First-principles data

Zr3S3Se2Te [R3]
functional: HSE06+D3(BJ)
computed lowest direct band-gap energy E_dir: 1.592 eV

Sr5BaSPo3Te2 [#8]
functional: PBEsol
computed lowest direct band-gap energy E_dir: 1.487 eV

Al3Ga2InSb6 [#156]
functional: HSE06
computed lowest direct band-gap energy E_dir: 0.622 eV
direction-averaged hole mass m_h (harmonic mean): 0.178 m_e

CsKCl2 [R-3m]
functional: HSE06
computed lowest direct band-gap energy E_dir: 4.398 eV

rocksalt indium mononitride, under uniaxial strain of -0.5% in the [111] direction
functional: HISS
computed lowest direct band-gap energy E_dir: 3.020 eV
strain energy: 0.348 meV per atom
σ (uniaxial, tension positive): -1.831 GPa
observed: unstrained InN (P63mc): band gap = 0.7 eV (approximate)

BiVY2O8 [#119]
functional: LDA
computed lowest direct band-gap energy E_dir: 1.794 eV

scheelite-type calcium molybdenum oxide [#88], under biaxial strain of -1% in the (001) plane
functional: SCAN
computed lowest direct band-gap energy E_dir: 3.747 eV
observed: unstrained CaMoO4 (I41/a): band gap = 4.76 eV (single crystal, optical absorption edge)

SrCoO6Br [P312], -0.5% uniaxial strain along [0001]
functional: r²SCAN
computed lowest direct band-gap energy E_dir: 1.503 eV

K3VO4 [I-42m], -1% biaxial strain in the (001) plane
functional: HSE06
computed lowest direct band-gap energy E_dir: 5.253 eV

YLaLi2Te4 [#10]
functional: HISS
computed lowest direct band-gap energy E_dir: 1.893 eV

Cd3MgTe4 [#115], in the unit cell of MgZn3Te4
functional: HSE06
computed lowest direct band-gap energy E_dir: 2.392 eV

chalcopyrite ZnSnP2 [I-42d], +3% uniaxial strain along [110], other dimensions held
functional: HSE06
computed lowest direct band-gap energy E_dir: 1.453 eV
observed: unstrained ZnSnP2 (chalcopyrite, I-42d): band gap = 1.45 eV

InNaS2 [#166]
functional: HSEsol
computed lowest direct band-gap energy E_dir: 2.979 eV

Al2InNAs2 [#156], under biaxial strain of -0.5% in the (0001) plane
functional: r²SCANh
remark: doubtful: the k-mesh, or the interpolation on it, may be too coarse
computed lowest direct band-gap energy E_dir: 0.217 eV

PtZrSSe3 [#6], in the unit cell of TiPtSSe3
functional: OFR2
remark: doubtful: the gap is so narrow that the bands may be crossed or inverted
computed lowest direct band-gap energy E_dir: 0.378 eV

CdMgLi2As2 [#115]
functional: HSE06
computed lowest direct band-gap energy E_dir: 1.618 eV

Cu3CsSe2 [#164]
functional: HSE06
computed lowest direct band-gap energy E_dir: 2.620 eV

Zn2CdSe3 [#157], in the unit cell of CdZn2S3
functional: HSEsol
computed lowest direct band-gap energy E_dir: 2.347 eV

Cd5HgSe4Te2 [P3m1], +4.5% uniaxial strain along [11-20]
functional: LDA
remark: doubtful: the gap is so narrow that the bands may be crossed or inverted
computed lowest direct band-gap energy E_dir: 0.128 eV

zinc silicon nitride [#160]
functional: CAM-B3LYP
computed lowest direct band-gap energy E_dir: 5.386 eV

monoclinic zirconium(IV) molybdate [#15], under uniaxial strain of -2% in the [100] direction
functional: HSE06
computed lowest direct band-gap energy E_dir: 4.455 eV

ScRhTe [F-43m], +1.5% biaxial strain in the (001) plane
functional: PBEsol
computed lowest direct band-gap energy E_dir: 0.305 eV

CdHg3ZnTe5 [R3m]
functional: HSE06
computed lowest direct band-gap energy E_dir: 0.397 eV

Zn3MgSe2Te2 [#156], under biaxial strain of -3.6% in the (0001) plane
functional: GW (G0W0@r²SCAN)
computed lowest direct band-gap energy E_dir: 1.922 eV

BiNaK2 [#194], under biaxial strain of -3% in the (0001) plane
functional: r²SCANh
computed lowest direct band-gap energy E_dir: 0.699 eV

Ti2PbSnO6 [#99]
functional: r²SCAN+rVV10
computed lowest direct band-gap energy E_dir: 2.464 eV

NbGaBa2O6 [#225]
functional: PBEsol
computed lowest direct band-gap energy E_dir: 3.402 eV

SnGa6ZnN8 [#111], in the unit cell of ZnAl6SnN8
functional: r²SCAN
computed lowest direct band-gap energy E_dir: 1.581 eV

InZn2NO2 [#36]
functional: HSE06
computed lowest direct band-gap energy E_dir: 1.692 eV

PbCaSr2Te4 [#10]
functional: DD-RSH-CAM
computed lowest direct band-gap energy E_dir: 2.882 eV

SrBaSeSO8 [#156], under biaxial strain of +1% in the (10-10) plane
functional: vdW-DF-cx
computed lowest direct band-gap energy E_dir: 4.060 eV

half-Heusler RuZrTe
functional: LDA
computed lowest direct band-gap energy E_dir: 0.932 eV